Simulation summary

At the PBE level, PdSn3 [Cmce] shows a mean atomic volume of 24 Å³ per atom. When PdSn3 (Cmce) is measured, the volume is 22.45 Å³/atom (diffraction).
At the r2SCAN+rVV10 level, Cl2F2Ru [Cmmm] shows a max. atomic moment of 1.08 μ_B, a net magnetization of 0.00 T and an energy of the lowest non-ferromagnetic order relative to the ferromagnetic state of -27 meV per magnetic atom.
At the r2SCAN+rVV10 level, Cd2Se4Sn [P1] shows a mass density of 5.50 g cm⁻³, a formation energy with respect to competing phases of 37 meV/atom and a cohesive energy of 2.99 eV per atom.
At the r2SCAN level, Ba2TaMoO6 [Fm-3m] shows a bulk modulus of 173 GPa.
According to PBE, HfO6TaY [P312] has a mean atomic volume of 13 Å³ per atom.
At the PBE level, Sc2Nb3Si4 [P21/c] shows a formation energy per atom of -0.8 eV per atom.
At the r2SCAN level, CuCd2(PO4)2 [P-1] shows a mean atomic volume of 13 Å³ per atom. When CuCd2(PO4)2 (P-1) is measured, the volume is 12.51 Å³/atom (295 K, diffraction).
According to r2SCAN+rVV10, pre-perovskite lead titanate has a formation energy per atom of -2.6 eV per atom. Experiment gives PbTiO3 (macedonite, P4mm) a formation enthalpy of -1198.7 kJ/mol (298.15 K).
At the r2SCAN+rVV10 level, AgF6Sn [P-1] shows a calculated band gap of 1.0 eV.
At the r2SCAN level, LaIrBeH [P4/nmm] shows a formation energy per atom of -0.6 eV per atom.
At the r2SCAN level, VSi [Pnma] (no spin) shows a mean atomic volume of 14 Å³ per atom.
According to r2SCAN, Ge4Pt3Tb [C2/m] has a mass density of 11.98 g cm⁻³.
At the PBEsol level, Ac6O11Sr2 [R-3m] (compare: mixture) shows an electronic band gap from the PBE functional revised for solids (PBEsol) of 3.30 eV.
According to r2SCAN, Cu4O9Y4 [R3m] has a calculated smallest direct gap of 0.63 eV.
According to r2SCAN, Cl6CoCs5F2 [P4/mmm] has a formation energy per atom of -2.1 eV per atom.
According to r2SCANh, nickel orthotellurate [R-3] has a calculated smallest direct gap of 3.32 eV and a mass density of 6.19 g cm⁻³. In the lab, Ni3TeO6 (R3) shows an optical gap of 2.6 eV (roughly, the onset of strong interband transitions, at 4.2 and 300 K, from optical transmittance, on a single crystal).